Computed values

BiGaO3 (P63); DFT-r2SCAN; computed min. direct gap 3.76 eV
NaTlCr2O8 (I-4); DFT-r2SCAN; me* 0.86 m0
Na20Sr6Pt3 (P-3); DFT-PBEsol; density 2.44 g cm⁻³; N(EF) 0.49 per eV per atom
SrCaTi2O6 (Cmcm); DFT-r2SCAN; density 4.59 g cm⁻³; energy above the convex hull of competing phases 15 meV/atom; cohesive energy of the solid 6.46 eV/atom
CsPd5TlTe2 (P4/mmm); r2SCAN+rVV10; density 9.01 g cm⁻³; energy above the convex hull of competing phases -28 meV/atom; cohesive energy of the solid 3.90 eV/atom; N(EF) 0.35 per eV per atom
PbSb2Te4 (P-3m1); DFT-r2SCAN; high-frequency dielectric constant 22.11
CsPbF3 (R3c); r2SCAN+rVV10; volume 21.5 Å3/atom; vs experimental value: volume = 21.84 Å³/atom (diffraction)
GeCl2 (P4122); rev-vdW-DF2; net magnetic moment μ 0.00 Bohr magnetons per atom